DFT results

double perovskite lanthanum nickel manganite (space group #14) by DFT (r2SCAN) → calculated band gap 1.63 eV; vs measured: band gap 1.4 eV
monoclinic Ir3SbS4 (space group #9) by hybrid DFT (HSE06) → calculated band gap 1.57 eV